Calculated properties

MACE-MPA-0 (machine-learned potential) predicts that AuPt2Zn intermetallic in I-4m2 (-2% isotropic strain within the (001) plane) has a lowest optical phonon at the zone centre (negative if imaginary) of 66.91 cm⁻¹.
PET-MAD-S 1.6 (machine-learned potential) predicts that orthorhombic cesium lead bromide (-0.8% [010] uniaxial strain) has a volume of 38 Å³ per atom. In the lab, unstrained CsPbBr3 (Pnma) shows a volume of 39.83 Å³/atom (diffraction).
ωB97X predicts that YSeO in Cmce has a volume of 18 Å³ per atom.
GGA-PBEsol gives MgHgSeTe in P3m1 a volume of 31 Å³ per atom.
GGA-PBEsol gives the aluminum bismuth oxide AlBiO2 in C2/m a density of states within about 0.4 eV of the Fermi level of 0.138 states/eV per atom.
HSE gives W2Ru3Cu3 intermetallic in Amm2 a theoretical band gap of 0.0 eV.
r²SCANh gives BeHg3S2Se2 in Fmm2 (+1% isotropic strain within the (001) plane) a theoretical band gap of 1.1 eV.
HSE predicts that Ni7Ge in Fm-3m (remark: doubtful) has an energy of formation of -0.2 eV per atom.
LDA predicts that NbW3RuC5 in P3m1 has a density of states within about 0.2 eV of the Fermi level of 0.279 states/eV per atom.
GGA-PBEsol predicts that Ga3AlN2As2 in R3m has a volume of 17 Å³ per atom.
GGA-PBEsol gives the zinc indium fluoride ZnInF6 in R-3 an elastic constant C33 of 60.75 GPa, an elastic constant C44 of 33.31 GPa, a Poisson's ratio (Hill average) of 0.083, a longitudinal speed of sound in a polycrystal of 3.132 km/s, a transverse speed of sound in a polycrystal of 2.112 km/s and an elastic Debye temperature of 286.0 K.
GGA-PBEsol gives MgO (magnesium oxide) in P6_3/m (remark: without LO-TO splitting) a top optical phonon of 671 cm⁻¹. As measured, MgO (rocksalt, Fm-3m) has a highest zone-centre phonon of 401 cm⁻¹ (powder, IR absorption).
GGA-PBEsol gives the sodium lithium scandium phosphide NaLi2ScP2 in P-3m1 a volume of 16 Å³ per atom.
GGA-PBEsol gives ZrRuZn intermetallic in P-62m a resistivity at 300 K of 92 μΩ cm.
PET-OMAD-S+D3(BJ) (machine-learned potential) predicts that Mg3STe2 in P-3m1 (+2% biaxial strain in (10-10), no Poisson relaxation) has an energy relative to the unstrained cell of 7.414 meV/atom and a mean in-plane stress, positive in tension of 2.612 GPa.
r²SCAN gives the copper indium gallium sulfide Cu2InGaS4 in I-4 (strained +3.6% in shear between [001] and [110]) (remark: without LO-TO splitting) a top optical phonon of 343 cm⁻¹.